[MS0] Ga5P4Bi in R3m, No. 160: formation enthalpy = -0.26 eV atom⁻¹
[r²SCAN] Cs5AgCl4 in I4/mmm, No. 139, uniaxial [001] strain of +1.6% (remark: without LO-TO splitting): highest optical phonon frequency at Γ = 127 cm⁻¹
[HSEsol] ZrAuAl in P63/mmc, No. 194: elastic tensor component C33 = 177.2 GPa, elastic tensor component C44 = 91.59 GPa, Hill-averaged Poisson ratio = 0.262, vL (polycrystal) = 5.122 km/s, transverse sound velocity vt of the polycrystalline aggregate = 2.908 km/s, Debye temperature from elastic constants = 367.4 K
[DD-r²SCANH] Hg2SiSeS3 in P1, No. 1: calculated minimum direct band gap = 2.348 eV
[N12] Sc3AuIn2 in P4/mmm, No. 123: formation enthalpy = -0.52 eV atom⁻¹
[PBEsol] Ge3SSe2 in C2/c, No. 15: formation enthalpy = -0.25 eV atom⁻¹
[r²SCAN+rVV10] CoSnSi in F-43m, No. 216: formation enthalpy = -0.03 eV atom⁻¹
[PET-OMAD-S (machine-learned potential)] Mg2NiAu in Fm-3m, No. 225 (remark: without LO-TO splitting): highest optical phonon frequency at Γ = 295 cm⁻¹
[LDA] ZnCuSnSiAs4 in I-4, No. 82: formation enthalpy = -0.06 eV atom⁻¹
[PBEsol] CaSrZnN2 in I4mm, No. 107: elastic tensor component C33 = 202.6 GPa, elastic tensor component C44 = 24.19 GPa, Hill-averaged Poisson ratio = 0.279, vL (polycrystal) = 5.579 km/s, transverse sound velocity vt of the polycrystalline aggregate = 3.091 km/s, Debye temperature from elastic constants = 396.6 K
[HSEsol] Mg2CuAu4 in I4/mmm: calculated electronic band gap = 0.00 eV
[Hartree-Fock] Ga2S3 in Cm: average volume per atom = 26.8 A^3/atom [observed: Ga2S3 (Cc): volume = 21.34 Å³/atom (294 K, diffraction)]